Computed values

CdPb7Te8 [Pmmm] was studied in r²SCAN+rVV10 (remark: doubtful: it includes the strain energy of another functional's geometry), where its formation energy per atom equals -0.47 eV atom⁻¹. C49 zirconium disilicide (ε_[100] = -3%, uniaxial) was studied in r2SCAN, where its V/N equals 16.5 Å³/atom. Experimentally, unstrained ZrSi2 (Cmcm) has a volume of 16.71 Å³/atom (diffraction). Within r²SCAN+D3(BJ), Cu2O4ScY [P-3m1] is found to have a total (electronic + ionic) dielectric constant of 12.4. Within r2SCAN, F3HLu4O4 [Pm] is found to have a highest Γ-point phonon frequency of the simulation cell of 1029 cm-1 and an E_mix (ref. LuOH and LuOF, both R-3m) of 7.138 meV/atom. Within GAM, H4I3NSn [R3] is found to have a θD^el of 94.08 K. CrB-type titanium monoboride was studied in PET-OMAD-S (machine-learned potential), where its compression modulus equals 186 GPa. S4SbSc4 [I4/m] was studied in SCAN, where its mean density of states in a window of roughly ±0.2 eV centred on EF equals 0.293 states/eV per atom. Cr3N [P6322] (-1.5% (0001) biaxial strain) was studied in PBEsol, where its minimum optical phonon frequency ω_min at the Γ point (imaginary modes negative) equals 151.0 cm-1. Within PBEsol, ordered Hf0.5Ti0.5WO4 [Cmmm] is found to have a formation energy per atom of -2.63 eV atom⁻¹. SrCuLaSe3 [P21/m] was studied in PBEsol, where its G_VRH equals 25.00 GPa, its VRH Young's modulus equals 64.14 GPa, its νH equals 0.283, its longitudinal acoustic velocity (polycrystalline average) equals 3.873 km/s and its transverse sound velocity vt of the polycrystalline aggregate equals 2.131 km/s. Within PBEsol, ordered YHf0.5Ti1.5Ir2 [C222] is found to have a V/N of 19.4 Å³/atom. Within rVV10, Bi3SbTe6 [Cm] (remark: doubtful: the gap is so narrow that the bands may be crossed or inverted) is found to have a calculated VBM–CBM gap of 0.12 eV. ordered Cd0.2Mg0.6Zn0.2S0.2Te0.8 [Cm] was studied in MACE-MPA-0 (machine-learned potential), where its V/N equals 31.7 Å³/atom. Within r²SCAN+rVV10, SiO2 (silica) [P-3m1] is found to have a calculated VBM–CBM gap of 7.21 eV. When SiO2 (phase not stated) is measured, the band gap is 9.0 eV (indirect). AlAu2Cu [P4/mmm] was studied in HSE06 (remark: doubtful: it includes the strain energy of another functional's geometry), where its formation energy per atom equals -0.28 eV atom⁻¹. Nb5In [P4/mmm] was studied in PBEsol, where its mean density of states in a window of roughly ±0.2 eV centred on EF equals 0.760 states/eV per atom, its G_VRH equals 51.49 GPa, its VRH Young's modulus equals 140.0 GPa, its C11 equals 251.9 GPa, its C12 equals 129.4 GPa and its C13 equals 124.9 GPa. ordered In0.6Al0.4P0.6Sb0.4 [R3m] ([11-20], [0001] shear strain component = +1.5%) was studied in LDA, where its calculated VBM–CBM gap equals 0.00 eV. Within LAK, AgAlF6In2 [Fm-3m] is found to have a formation energy per atom of -2.70 eV atom⁻¹. Within PET-OMat-S (machine-learned potential), Ni6PbSn [Cmmm] is found to have a transverse sound velocity vt of the polycrystalline aggregate of 2.114 km/s and a θD^el of 298.9 K. Within PET-MAD-S 1.6 (machine-learned potential), ordered SrS0.25Se0.75 [Pmmm] is found to have a θD^el of 287.6 K. CaCuAl [P4/nmm] was studied in PET-MAD-S 1.6 (machine-learned potential), where its formation energy per atom equals -0.29 eV atom⁻¹. Within LDA+U, Cs3CuF6 [P-1] (P = 6 GPa) is found to have a net magnetic moment μ of 0.20 μ_B/atom. Sr4NiPtCu2P4 [Imm2] (-1% biaxial strain in the (001) plane) was studied in PBEsol, where its mean density of states in a window of roughly ±0.4 eV centred on EF equals 0.336 states/eV per atom, its energy relative to the unstrained structure equals 2.010 meV/atom and its mean in-plane stress (negative in compression) equals -1.521 GPa. Within CAM-B3LYP, NaAlAsH [P63mc] is found to have a V/N of 18.7 Å³/atom. β-beryllium oxide was studied in LDA, where its median optical transition energy E_med equals 13.86 eV. Within PET-MAD-S 1.6 (machine-learned potential), Ge6NbTi2 [C222] is found to have a minimum optical phonon frequency ω_min at the Γ point (imaginary modes negative) of 106.9 cm-1. Within PBEsol, AlIn2N5Y2 [R-3m] is found to have a total (electronic + ionic) dielectric constant of 37.2. Within PET-MAD-S 1.6 (machine-learned potential), C3GeSnV3 [Amm2] is found to have a minimum optical phonon frequency ω_min at the Γ point (imaginary modes negative) of 68.02 cm-1. Within PBEsol, LaSe2 (lanthanum diselenide) [Immm] is found to have a V/N of 28.3 Å³/atom. ordered Cd0.2Hg0.6Zn0.2S [R3m] was studied in BEEF-vdW (remark: without LO-TO splitting), where its highest optical phonon frequency at Γ equals 300 cm-1. Within PBEsol, TaNb7Pt4 [I4mm] is found to have a longitudinal acoustic velocity (polycrystalline average) of 4.803 km/s, a transverse sound velocity vt of the polycrystalline aggregate of 2.228 km/s and a θD^el of 291.5 K. Within PBEsol, Cd3Nb [Pm-3m] is found to have a V/N of 18.9 Å³/atom. Experiment gives it a volume of 18.72 Å³/atom (diffraction).